We ran r2SCAN0 on tetragonal Sc3InN4 (space group I4/mmm) (uniaxial strain ε = +2% along [001]) and found that its calculated band gap is 2.54 eV.
We ran optB88-vdW on orthorhombic TaVIr2O8 (space group Immm) and found that its calculated band gap is 0.00 eV.
We ran DFT-HSE06 on rhombohedral In2Al5Sb4As3 (space group R3m) and found that its calculated band gap is 1.04 eV.
When V3Ru (space group Immm) (on the lattice of Nb3Ru) is calculated with DFT-HSE06, the calculated band gap is 0.00 eV.
We ran DFT-PBEsol on monoclinic Ag6Al (space group C2/m) and found that its calculated band gap is 0.00 eV.
When rhombohedral Pb3Sn2S4Se (space group R3m) ((0001) in-plane biaxial strain of -1.6%) is calculated with LAK, the calculated band gap is 0.21 eV.
We ran r2SCANh on tetragonal SrCa3S4 (space group P4/mmm) and found that its calculated band gap is 3.44 eV.
In the lab, Al0.75Ga0.25N (alloy, wurtzite, P63mc) shows a band gap of 5.25 eV (film, 300 K, deep-UV photoluminescence). When rhombohedral GaAl3N4 (space group R-3m) is calculated with DFT-HSE06, the calculated band gap is 4.55 eV.